Simulation summary

## Nb2InScS4Se4, two-dimensional structure, +2% in-plane biaxial strain
rVV10 results
total energy per atom referenced to zero strain: 4.812 meV atom⁻¹
avg. in-plane σ_2D (tension > 0): 1.004 N/m

## Ta2O5 (Cmmm), +1.6% uniaxial strain along [100], other dimensions held
PBEsol results
calculated bandgap energy: 2.05 eV
expt.: unstrained Ta2O5 (Amm2): band gap = 4.0 eV (powder, diffuse reflectance)

## RhHf2 (#140), under biaxial strain of +1% in the (100) plane
r2SCAN results
average volume per atom: 19.4 Å³/atom

## lithium aluminum selenide (#166)
PET-OMat-S (machine-learned potential) results
lowest optical phonon frequency at Γ (imaginary shown as negative): 97.07 1/cm

## Co3Ti3Ge2Si (#189), under biaxial strain of +0.5% in the (0001) plane
PBE results
average volume per atom: 13.6 Å³/atom

## AuNi (#166), under biaxial strain of -3% in the (0001) plane
optB88-vdW results
DOS near E_F (about ±0.2 eV): 1.179 states/eV per atom
Fermi-surface average of v_F: 3.046 10⁵ m/s
spin polarisation near the Fermi level: -63.45 %
largest on-site spin moment: 0.400 μB

## In2GaP3 (Imm2), -2.4% uniaxial strain along [001]
PBEsol results
total energy per atom referenced to zero strain: 2.863 meV atom⁻¹
uniaxial stress (tension positive): -1.553 GPa

## Nb3Ta2N5 (#187), under biaxial strain of -0.8% in the (0001) plane
PBEsol results
unit cell dimension a: 2.907 angstrom
c lattice constant: 14.36 angstrom
density ρ: 11.22 g/cm^3
⟨d_NN⟩: 2.207 angstrom
minimum first-shell distance around Nb: 2.207 angstrom
longest Nb bond length in the first coordination shell: 2.214 angstrom

## PtFe6Mn (#123)
PBEsol results
unit cell dimension a: 4.037 angstrom
c lattice constant: 5.748 angstrom
density ρ: 10.37 g/cm^3
⟨d_NN⟩: 2.457 angstrom
minimum first-shell distance around Mn: 2.522 angstrom
longest Mn bond length in the first coordination shell: 2.522 angstrom

## NiCo11Mo2Ta2 (#38), under biaxial strain of -0.75% in the (001) plane
PBEsol results
magnetization M: 0.15 μB per atom

## InGaSe2, sheet
PBE results
unit cell dimension a: 3.938 angstrom
⟨d_NN⟩: 2.592 angstrom
out-of-plane distance between the outermost atoms: 5.125 angstrom
minimum first-shell distance around Se: 2.541 angstrom
longest Se bond length in the first coordination shell: 2.643 angstrom

## MoWSe4 (#187)
GLLB-SC results
m_h* (harmonic average over directions): 0.928 m_e